AgSn₂ in Fm3̄m, #225 by MACE-MPA-0 (machine-learned potential) => mean atomic volume 26.5 A^3/atom
RuNbO₄ in Cmmm, #65 by LDA => net spin moment 0.12 Bohr magnetons per atom
vacancy-ordered double perovskite Cs₂TeCl₆ by PBE => mean atomic volume 34.7 A^3/atom; vs experiment: volume 31.65 Å³/atom (diffraction)
hexagonal Laves phase NbFe₂, ε_biax = -4.5% in the (0001) plane, all other strains zero by TPSS (remark: doubtful) => average DOS within approximately ±0.4 eV of the Fermi level 1.111 states/eV per atom, spin polarization P close to the Fermi level 7.24 %, maximum local spin moment 0.828 Bohr magnetons
BaPbTi₂O₆ in P4/mmm, #123 by PBE+U (remark: doubtful) => CBM effective mass 0.73 m0
Hg₃PAs in P6̄m2, #187 by SevenNet-l3i5 (machine-learned potential) => ΔHf 0.23 eV atom⁻¹
Ti₂Mo₂CN in I4̄m2, #119, (100) in-plane biaxial strain of -1.2% by PBE => unit cell dimension c 8.425 Å, crystal density 6.914 g/cc, mean nearest-neighbour distance 2.022 Å, shortest N–X distance (X in the first shell) 2.042 Å, maximum distance from N to its first-shell neighbors 2.138 Å, strain perpendicular to the (100) plane 0.800 %
WNbS₃Te in P3m1, #156 by PBE+D3(BJ) => cell length a 3.230 Å, unit cell dimension c 12.77 Å, crystal density 7.202 g/cc, mean nearest-neighbour distance 2.501 Å, shortest W–X distance (X in the first shell) 2.424 Å, maximum distance from W to its first-shell neighbors 2.424 Å
Cd2SeTe in R3m by SevenNet-l3i5 (machine-learned potential) => mean atomic volume 33.1 A^3/atom
HfZr2Nb2O10 in R-3m, +2% biaxial strain in the (0001) plane by PBE => strain perpendicular to the (0001) plane -2.719 %
Ta₂Mo₃Co₃ in Amm2, #38, at p = 6 GPa by EAM (force field) => mean atomic volume 14.2 A^3/atom
CoNi₂Cu₃Sn₂ in Pm, #6, [100] axis strained by +3%, remaining dimensions unchanged by PBEsol => mean nearest-neighbour distance 2.571 Å, shortest Co–X distance (X in the first shell) 2.602 Å, maximum distance from Co to its first-shell neighbors 2.908 Å
ordered Sc₀.₈In₀.₂N in C2/m, #12, under uniaxial strain of -0.5% in the [010] direction by PET-MAD-S 1.6 (machine-learned potential) => mean atomic volume 11.5 A^3/atom
ordered Sn₀.₇₅Si₀.₂₅O₂ in R3̄, #148 by LAK (remark: doubtful: it includes the strain energy of another functional's geometry) => ΔHf -2.03 eV atom⁻¹
Mg₂CdZn₃O₆ in Cm, #8, (001) in-plane biaxial strain of +0.5% by MACE-MPA-0 (machine-learned potential) => energy difference ΔE with respect to the unstrained lattice 0.209 meV per atom, average in-plane stress (tensile positive) 0.511 GPa
Y3In2Al2GaN8 in Cm, +2.4% uniaxial strain along [100] by r2SCAN => energy difference ΔE with respect to the unstrained lattice 2.518 meV per atom, tension-positive uniaxial stress 1.467 GPa
BaHfAg₂Sb₄ in P4mm, #99 by PBEsol => mean atomic volume 26.0 A^3/atom
In2GaP2As in I-4m2 by MACE-MPA-0 (machine-learned potential) => ΔHf -0.27 eV atom⁻¹
ordered RuGe₀.₇₅Si₀.₂₅ in R3, #146 by PBEsol (remark: doubtful: the gap is so narrow that the bands may be crossed or inverted) => calculated minimum direct band gap 0.238 eV
Li₂KInF₆ in Fm3̄m, #225 by PBEsol => direction-averaged hole mass mh (harmonic mean) 1.855 m0
SrCo₂Ga₉ in P6/mmm, #191 by PBE => mean atomic volume 17.8 A^3/atom
ScSbSTe₂ in R3m, #160 by PBE+D3(BJ) => crystal density 5.550 g/cc, mean nearest-neighbour distance 2.791 Å, cell length a 4.030 Å, unit cell dimension c 28.97 Å, average nearest-neighbor distance at the 3-coordinate Sc site 2.558 Å
InPN2 in P3m1 by PBEsol => mean atomic volume 14.4 A^3/atom
spinel CdY₂S₄ by PBEsol (remark: doubtful) => static dielectric constant ε0 14.3